Computed values

When unstrained PbSe (NaCl type, Fm-3m) is measured, the zone-centre TO phonon is 44 cm⁻¹ (77 K). Within LDA, clausthalite (PbSe) (uniaxial strain ∥ [110]: +1.6%, transverse dimensions constant) (remark: without LO-TO splitting) is found to have a highest-frequency Γ mode without LO–TO splitting of 31 1/cm. Sc5GaN6 (P4/mmm) (on the lattice of Sc5InN6) was studied in r²SCAN (remark: without LO-TO splitting), where its highest-frequency Γ mode without LO–TO splitting equals 682 1/cm. ZrHf3Si2Ge2 (No. 25) was studied in PET-OMat-S (machine-learned potential) (remark: without LO-TO splitting), where its highest-frequency Γ mode without LO–TO splitting equals 333 1/cm. Within GGA-PBEsol, wurtzite AlP (shear strain of +3.38% between the [11-20] and [0001] directions) (remark: without LO-TO splitting) is found to have a highest-frequency Γ mode without LO–TO splitting of 433 1/cm. Within rVV10, ZrHf2SSe5 (No. 156) (uniaxially strained by -0.5% along [0001]) (remark: without LO-TO splitting) is found to have a highest-frequency Γ mode without LO–TO splitting of 287 1/cm. Within GGA-PBE, ordered Mg0.75Zn0.25O (No. 44) (uniaxially strained by +1% along [100]) (remark: without LO-TO splitting) is found to have a highest-frequency Γ mode without LO–TO splitting of 538 1/cm. AuSrH3 (No. 221) was studied in GGA-PBEsol (remark: without LO-TO splitting), where its highest-frequency Γ mode without LO–TO splitting equals 964 1/cm. When unstrained LiOH (P4/nmm) is measured, the highest zone-centre phonon is 3678 cm⁻¹ (powder, infrared absorption). LiOH (No. 129) (uniaxial strain ∥ [110]: -2.4%, transverse dimensions constant) was studied in r2SCAN+D3(BJ) (remark: without LO-TO splitting), where its highest-frequency Γ mode without LO–TO splitting equals 3861 1/cm. full-Heusler VFe2Al (biaxial ε_∥ = +2%, (110) plane) was studied in GGA-PBE (remark: without LO-TO splitting), where its highest-frequency Γ mode without LO–TO splitting equals 373 1/cm. Within GGA-PBE, B2 NbRu (No. 221) (remark: without LO-TO splitting) is found to have a highest-frequency Γ mode without LO–TO splitting of 123 1/cm. Experimentally, InSe (P63/mmc) has a highest zone-centre phonon of 227 cm⁻¹ (micro-Raman at room temperature). beta-InSe was studied in PBEsol+D3(BJ) (remark: without LO-TO splitting), where its highest-frequency Γ mode without LO–TO splitting equals 238 1/cm. Within PET-MAD-S 1.6 (machine-learned potential), Ag2FBr (P4/mmm) (remark: without LO-TO splitting) is found to have a highest-frequency Γ mode without LO–TO splitting of 205 1/cm. As measured, WS2 (P63/mmc) has a highest zone-centre phonon of 438 cm⁻¹ (at 300 K, by infrared reflectance, on a pressed pellet). 3R-WS2 (No. 160) (shear strain of +1.2% between the [1-100] and [0001] directions) was studied in PET-OMAD-S+D3(BJ) (machine-learned potential) (remark: without LO-TO splitting), where its highest-frequency Γ mode without LO–TO splitting equals 433 1/cm. Within PET-OMat-S (machine-learned potential), ordered Ge1.5Si1.5N4 (No. 5) (remark: without LO-TO splitting) is found to have a highest-frequency Γ mode without LO–TO splitting of 894 1/cm. Within CHGNet 0.3.0 (machine-learned potential), ordered ZnSe0.5Te0.5 (No. 160) (uniaxially strained by +2% along [0001]) (remark: without LO-TO splitting) is found to have a highest-frequency Γ mode without LO–TO splitting of 177 1/cm. Measurements on CdS (F-43m) find a highest zone-centre phonon of 246 cm⁻¹ (film, 4.1 nm, 100 K, in situ resonant Raman). wurtzite CdS (No. 186) was studied in GGA-PBEsol (remark: without LO-TO splitting), where its highest-frequency Γ mode without LO–TO splitting equals 295 1/cm. Within MACE-MPA-0+D3(BJ) (machine-learned potential), Sr2HfSnO6 (No. 83) (remark: without LO-TO splitting) is found to have a highest-frequency Γ mode without LO–TO splitting of 744 1/cm. ordered Sn0.75Si0.25S2 (No. 71) was studied in MACE-MPA-0 (machine-learned potential) (remark: without LO-TO splitting), where its highest-frequency Γ mode without LO–TO splitting equals 341 1/cm. Within PET-OMat-S (machine-learned potential), Tm (No. 194) (remark: without LO-TO splitting) is found to have a highest-frequency Γ mode without LO–TO splitting of 114 1/cm. CuPt-ordered InP0.5As0.5 (uniaxially strained by -0.5% along [0001]) was studied in PET-OMAD-S (machine-learned potential) (remark: without LO-TO splitting), where its highest-frequency Γ mode without LO–TO splitting equals 307 1/cm. TaSbS5 (No. 107) was studied in MACE-MPA-0 (machine-learned potential) (remark: without LO-TO splitting), where its highest-frequency Γ mode without LO–TO splitting equals 443 1/cm. When unstrained Sb2SeTe2 (rhombohedral tetradymite-type, R-3m) is measured, the highest zone-centre phonon is 168 cm⁻¹ (300 K, polarised micro-Raman). Within PBE+D3(BJ), tetradymite-type Sb2SeTe2 (biaxial ε_∥ = +0.8%, (0001) plane) (remark: without LO-TO splitting) is found to have a highest-frequency Γ mode without LO–TO splitting of 177 1/cm. Within PBE+D3(BJ), MgCd2Zn2Te5 (R3m) (remark: doubtful; without LO-TO splitting) is found to have a highest-frequency Γ mode without LO–TO splitting of 262 1/cm. ordered W0.5Mo0.5Te2 (No. 187) was studied in PBEsol+D3(BJ) (remark: without LO-TO splitting), where its highest-frequency Γ mode without LO–TO splitting equals 296 1/cm.